First-principles data

Measurements on KO3 (I4/mcm) find a volume of 16.35 Å³/atom (diffraction). Calculations on tetragonal potassium ozonide (space group I4/mcm) with SevenNet-l3i5 (machine-learned potential) yield a volume of 17.6 A^3/atom.

With PET-OMat-S (machine-learned potential), we obtain for monoclinic NbMoGe<sub>2</sub>Si<sub>2</sub> (space group Pm) (+0.75% isotropic strain within the (001) plane) a volume of 16.0 A^3/atom.

With DFT-PBEsol, we obtain for WMoN3F3 (space group Cm) a volume of 15.2 A^3/atom.

In experiments on unstrained IrMn (P4/mmm), the volume is 13.53 Å³/atom (diffraction). Calculations on IrMn (space group P4/mmm) (-2.4% biaxial strain in the (001) plane) with SCAN yield a volume of 12.6 A^3/atom.

In experiments on ZrRh (Pm-3m), the volume is 17.24 Å³/atom (diffraction). Calculations on cubic ZrRh (space group Pm-3m) with DFT-r2SCAN yield a volume of 17.6 A^3/atom.

With SevenNet-0 (machine-learned potential), we obtain for trigonal Pt<sub>2</sub>Co<sub>3</sub>Ge<sub>2</sub>Si<sub>3</sub> (space group P3m1) a volume of 15.3 A^3/atom.

With rev-vdW-DF2, we obtain for CuBiH4 (space group Cmmm) (at 8 GPa) a volume of 10.0 A^3/atom.

With DFT-r2SCAN, we obtain for trigonal Ag<sub>2</sub>CuIn (space group P3m1) (at a pressure of 2 GPa) a volume of 17.4 A^3/atom.